HSE06 gives cubic ordered Mg₀.₂₅Cd₀.₇₅S [P-43m] a ρ_calc of 4.107 g/cm³, an average nearest-neighbor distance ⟨dNN⟩ of 2.492 Å, a lattice constant a of 5.829 Å, an average nearest-neighbor distance around Cd (CN = 4) of 2.546 Å and an average nearest-neighbor distance around Mg (CN = 4) of 2.460 Å.
Experiment gives GaP0.6As0.4 (alloy, F-43m) a band gap of 2.1 eV (300 K). HSE06 gives monoclinic ordered GaP₀.₆As₀.₄ [Cm] a theoretical widest DOS gap near the Fermi level EF of 2.067 eV and a theoretical E_LUMO − E_HOMO of 2.067 eV.
HSE06 predicts that the rhombohedral Au₃AgZn₄ (11-20) surface [R-3m] (4.4 Å thick film) has a mean density of states in a window of roughly ±0.2 eV centred on EF of 0.348 states/eV per atom.
When SrHfO3 (cubic perovskite, Pm-3m) is measured, the band gap is 6.1 eV. HSE12s predicts that tetragonal strontium hafnate [I4/mcm] has a theoretical widest DOS gap near the Fermi level EF of 5.998 eV and a theoretical E_LUMO − E_HOMO of 5.998 eV.
r2SCAN gives the orthorhombic Hg₄ZnSe₄Te (100) surface [Imm2] (8.6 Å thick film) an average nearest-neighbor distance ⟨dNN⟩ of 2.570 Å, a film thickness measured between the outermost atomic centers of 7.372 Å and a minimum interatomic distance of 2.403 Å.
HSE06 predicts that the tetragonal Sr₂CuGaO₃S (100) surface [P4/nmm] (9.6 Å thick film) has an ionization potential (IP) of 3.58 eV.
r2SCAN predicts that a substitutional Ru impurity at the Fe site (Ru_Fe) (next to 4 B, 5 Co and 6 Fe) in orthorhombic Fe₅Co₃B₄ [Amm2] (1/15 substitution) has a mean density of states in a window of roughly ±0.4 eV centred on EF of 0.552 states/eV per atom, a spin polarization ratio near the Fermi energy of -48.08 %, a net spin magnetic moment per cell of 45.88 μ_B and a max. atomic spin moment ms of 2.731 μ_B.
AM05 gives Sb substituting for Ge in CaAu2Ge2 [I4/mmm] (1 in 10) (remark: doubtful: it includes the strain energy of another functional's geometry) a ΔE_sub of 0.20 eV.
r2SCAN gives the (10-10) surface of hexagonal rubidium nickel tribromide (RbNiBr₃) [P6₃/mmc] (18.8 Å thick film) (remark: not the ground state) an ionization potential (IP) of 5.44 eV.
PBEsol gives a (110)-oriented film of Ti₂NbRu₃ (parent-cubic {110} orientation, thickness of about 9 Å, with replacement of the outermost ruthenium by iridium) a work function φ of 4.53 eV.
PBEsol predicts that monoclinic Pt₅Ni₇ [C2/m] (remark: without LO-TO splitting) has a maximum zone-center phonon frequency (no LO-TO splitting) of 257 cm-1.
r2SCAN gives the monoclinic Cd₃Se₂Te (010) surface [Cc] (7.6 Å thick film) a CBM depth below vacuum of 4.07 eV.
HSE03 gives a substitutional Ni impurity at the Rh site (Ni_Rh) in rhombohedral Ca₂Rh₃P [R-3m] (1/12 substitution) a mean density of states in a window of roughly ±0.4 eV centred on EF of 0.374 states/eV per atom.
HSE06 gives orthorhombic Cu₂AlTeSe₂ [Cmc2₁] (remark: doubtful: it includes the strain energy of another functional's geometry) an enthalpy of formation of -0.45 eV atom⁻¹.
r2SCAN predicts that hexagonal Au₇Al₃ [P6₃mc] has a lattice constant a of 8.325 Å and a lattice constant c of 5.889 Å.
r2SCAN+D3(BJ)-ATM predicts that a neutral vanadium-on-Ta antisite defect (site 2 of 2) in hexagonal Ta₂NbV₃N₆ [P-6] (36 atoms per supercell, pure elements as reference) has a defect formation enthalpy ΔHf of 0.70 eV.
HSE06 predicts that the cubic ordered Ba₀.₅Sr₀.₂₅Ca₀.₂₅ (110) surface [F-43m] (9.9 Å thick film) has a theoretical band gap of 0.00 eV.
LDA gives the tetragonal AgZn₂Ga (110) surface [P4/mmm] (4.8 Å thick film) (remark: doubtful: it includes the strain energy of another functional's geometry) an E_surf of 0.74 J/m2.
PBEsol predicts that orthorhombic ordered BaSe₀.₇₅Te₀.₂₅ [Pmmm] has a theoretical band gap of 1.62 eV.
HSE06 predicts that Mn substituting for Ag in AgCu2PS4 [Pmn21] (1 in 4) has a theoretical widest DOS gap near the Fermi level EF of 1.536 eV, a theoretical E_LUMO − E_HOMO of 0.557 eV, a net spin magnetic moment per cell of 4 μ_B and a max. atomic spin moment ms of 4.206 μ_B.
PBEsol gives the tetragonal MnPd₈ (110) surface [I4/mmm] (11.6 Å thick film) a work function φ of 5.12 eV.
r2SCAN gives tetragonal Pd₇In [I4/mmm] a lattice constant a of 3.945 Å, a lattice constant c of 15.85 Å, a ρ_calc of 11.57 g/cm³, an average nearest-neighbor distance ⟨dNN⟩ of 2.780 Å and a minimum interatomic distance of 2.777 Å.
r2SCAN+SOC predicts that Ta substituting for Zr in MgZrAu6 [C2/m] (1 in 4) has a mean density of states in a window of roughly ±0.4 eV centred on EF of 0.340 states/eV per atom.
r2SCAN+D3(BJ) predicts that the monoclinic Bi₂InO₄F (010) surface [C2/m] (8.5 Å thick film) has an ionization potential (IP) of 5.68 eV.